{"compound": "rock-salt SSc", "space_group": "Fm-3m, #225", "method": "SCAN", "cell volume per atom [Å^3/atom]": 18, "lab value": "volume = 17.23 Å³/atom (diffraction)"}
{"compound": "Mg3Na2P2S", "space_group": "P4/mmm, #123", "method": "r2SCAN+D4", "density of electronic states g(E) within roughly 0.2 eV on either side of the Fermi level [states/eV per atom]": 0.167}
{"compound": "SbNiO3", "space_group": "R3", "method": "PBE+U", "calculated band-gap energy [eV]": 1.7}
{"compound": "Sb3ScSe4Te2", "space_group": "R3m, #160", "method": "PET-OMAD-S+D3(BJ) (machine-learned potential)", "cell volume per atom [Å^3/atom]": 26}